In6CoMn5 in Immm by DFT (PBEsol) → volume 18 Å³ per atom
Al2RuB2 in P4/mbm by DFT (PBEsol) → volume 10 Å³ per atom
Ir2CoGe4 in C2/m by MACE-MPA-0 (machine-learned potential) → volume 16 Å³ per atom
ordered Hg0.6Zn0.4S in R3m, +1% biaxial strain in the (11-20) plane by DFT (PBEsol) → volume 23 Å³ per atom
K2CsI3 in P-3m1 by r2SCAN meta-GGA → volume 49 Å³ per atom
SnGa2I6 in R3 by SCAN+rVV10 → volume 40 Å³ per atom
CuNbTe2 in P2_1/m by PET-OMat-S (machine-learned potential) → volume 23 Å³ per atom
W4TaZrV2Si4 in Amm2 by r²SCAN+SOC → volume 15 Å³ per atom
Mn2PbSeTe2 in P3m1 by SevenNet-0 (machine-learned potential) (remark: not the ground state) → volume 34 Å³ per atom
Cu3YLa2O6 in C2/m by SevenNet-l3i5 (machine-learned potential) → volume 17 Å³ per atom
MoWCo3 in Cc by r2SCAN meta-GGA → volume 12 Å³ per atom
Bi2O2Te in I4/mmm, -0.5% uniaxial strain along [110] by r2SCAN meta-GGA → volume 20 Å³ per atom
zinc-blende HgSe in F-43m by WC → volume 29 Å³ per atom [experimental value: volume = 28.07 Å³/atom (diffraction)]
ZrBaGeO5 in C2/c by r2SCAN meta-GGA → volume 15 Å³ per atom
Pd4NiPt5 in P4/mmm by DFT (PBEsol) → volume 14 Å³ per atom
MoP2 in P6/mmm by r2SCAN meta-GGA → volume 14 Å³ per atom
Ni2Ru5Ge4 in P3m1 by r2SCAN meta-GGA → volume 14 Å³ per atom
CaO2 in C2/c by DFT-LDA → volume 12 Å³ per atom
Al2Fe3Si4 in Cmcm by DFT (PBEsol) → volume 12 Å³ per atom [experimental value: volume = 12.81 Å³/atom (293 K, diffraction)]
Pt5PbP in P4/mmm, +2.4% biaxial strain in the (110) plane by r²SCAN+rVV10 → volume 17 Å³ per atom
AlNiAuMn in Pmmm by r2SCAN meta-GGA (remark: not the ground state; doubtful: it relaxed to a cell whose proportions differ from the given one's by over 8%) → volume 14 Å³ per atom
Nb5CN4 in R-3m, at 3 GPa by r2SCAN meta-GGA → volume 11 Å³ per atom
C12H8Br2AuN4 in P-1, at 7.5 GPa by HSE06+D3(BJ) → volume 10 Å³ per atom
BiPd5Mn in P4/mmm, spins parallel by GAM → volume 19 Å³ per atom